We ran MACE-MPA-0 (machine-learned potential) on SnGeO4 in Cmmm and found that its shear modulus (Hill average) is 103.2 GPa, its Young's modulus (Hill average) is 262.2 GPa, its Poisson's ratio (Hill average) is 0.270, its longitudinal speed of sound in a polycrystal is 7.182 km/s, its transverse speed of sound in a polycrystal is 4.032 km/s and its elastic Debye temperature is 598.3 K.
We ran r2SCAN meta-GGA on trigonal Ta2NbN3 in P-3m1 and found that its calculated band gap is 0.00 eV.
When SnSi3O8 in Cmmm (-1.2% uniaxial strain along [100]) is calculated with PET-MAD-S 1.6 (machine-learned potential), the volume is 8.7 Å³ per atom.
When tetragonal RuCoAs in P4/nmm is calculated with PET-OMat-S (machine-learned potential) (remark: without LO-TO splitting), the top optical phonon is 309 cm⁻¹.
When YbSi in Cmcm (+0.8% uniaxial strain along [100]) is calculated with GGA-PBEsol, the volume is 22.4 Å³ per atom.
When Ni in Fm-3m is calculated with GGA-PBE, the volume is 10.9 Å³ per atom. Experiment gives Ni (Fm-3m) a volume of 10.94 Å³/atom (293 K, diffraction).
We ran PBE+U on rhombohedral SbFeO3 in R3c and found that its largest spin moment on one atom is 4.240 μB.
When hexagonal La2VMoN4 in P-6m2 (biaxial ε∥ = +2%, (0001) plane) is calculated with GGA-PBEsol, the volume is 12.4 Å³ per atom.
When trigonal Ba3Hf2SnO9 in P-3m1 is calculated with HSE06@PBE, the calculated band gap is 6.19 eV.
We ran GGA-PBEsol on orthorhombic MgCo3Ni3Sn6 in Cmm2 ((001)-plane biaxial strain: +1.6%, cell clamped out of plane) and found that its density of states within about 0.4 eV of the Fermi level is 0.623 states/eV per atom, its spin polarisation near the Fermi level is -8.09 %, its largest spin moment on one atom is 0.507 μB, its energy relative to the unstrained cell is 6.865 meV/atom and its mean in-plane stress, positive in tension is 4.338 GPa.
We ran GGA-PBE on trigonal Sn2CSi in P3m1 (under 4.5 GPa pressure) and found that its density of states within about 0.2 eV of the Fermi level is 0.174 states/eV per atom and its mean Fermi velocity is 3.790 10⁵ m/s.
When rock-salt RbF is calculated with HSE06 hybrid DFT, the calculated band gap is 7.34 eV. In the lab, RbF (Fm-3m) shows a band gap of 10.3 eV.
When TiW in P21/m (+1% biaxial strain in the (001) plane) is calculated with DFT-LDA, the calculated band gap is 0.00 eV.
We ran r2SCAN meta-GGA on orthorhombic ordered Hf0.25Zr0.25Ti0.5O2 in C222 (remark: doubtful: it includes the strain energy of another functional's geometry) and found that its energy of formation is -3.56 eV per atom.
When YScInN3 in P3m1 is calculated with MACE-MPA-0 (machine-learned potential), the shear modulus (Hill average) is 98.33 GPa, the Young's modulus (Hill average) is 244.5 GPa, the elastic constant C11 is 331.8 GPa, the elastic constant C12 is 102.4 GPa, the elastic constant C13 is 77.67 GPa and the elastic constant C33 is 262.2 GPa.
We ran SCAN on monoclinic ordered In0.2Al0.8Sb in Cm (lattice fixed to that of InGa4Sb5) and found that its calculated smallest direct gap is 1.498 eV.